First-principles data

Calculations on HfScB4 (P6/mmm) (1 + 1 superlattice) with PBEsol yield a product of resistivity and electron mean free path in the ab plane of 11.46 10⁻¹⁶ Ω m², a ρ × λ parallel to the c axis of 12.77 10⁻¹⁶ Ω m², a ν_VRH of 0.123, a polycrystalline longitudinal elastic wave velocity v_l of 8.407 km s⁻¹, a polycrystalline shear wave velocity of 5.511 km s⁻¹ and a θ_D from elastic constants of 840.5 K. With HSE06, we obtain for hexagonal Cd2MnS3 (P63mc) (+2% biaxial strain in the (11-20) plane) (remark: not the ground state) a largest on-site spin moment of 4.549 μ_B, an E_strain of 5.185 meV per atom and a direction-averaged in-plane stress σ_ip (positive for tension) of 1.715 GPa. Calculations on trigonal PbGe8Si3 (P3m1) (+0.75% shear strain between [1-100] and [11-20]) with PBEsol yield a lowest zone-center optical phonon frequency (negative if imaginary) of 29.08 1/cm. With r2SCAN, we obtain for monoclinic Na3Tl2InO6 (C2/m) a ΔH_f of -1.43 eV atom⁻¹. With r2SCAN, we obtain for ScIr2NiB (P4/mmm) a computed band gap of 0.00 eV. Calculations on monoclinic K2CaIBr3 (Cm) (+3% uniaxial strain along [010], other dimensions held) with HSE06 yield a computed band gap of 4.62 eV. Calculations on BaPb2F6 (Immm) with HISS+SOC yield a computed band gap of 6.00 eV. Experimentally, HfIr3 (Pm-3m) has a = 3.935 Å (diffraction). With r2SCAN, we obtain for Cu3Au-type HfIr3 a unit cell dimension a of 3.942 angstrom, a ρ of 20.47 g/cm3, a mean nearest-neighbour distance of 2.787 angstrom, a d_min(Hf–first shell) of 2.787 angstrom and a maximum first-shell bond length around hafnium of 2.787 angstrom.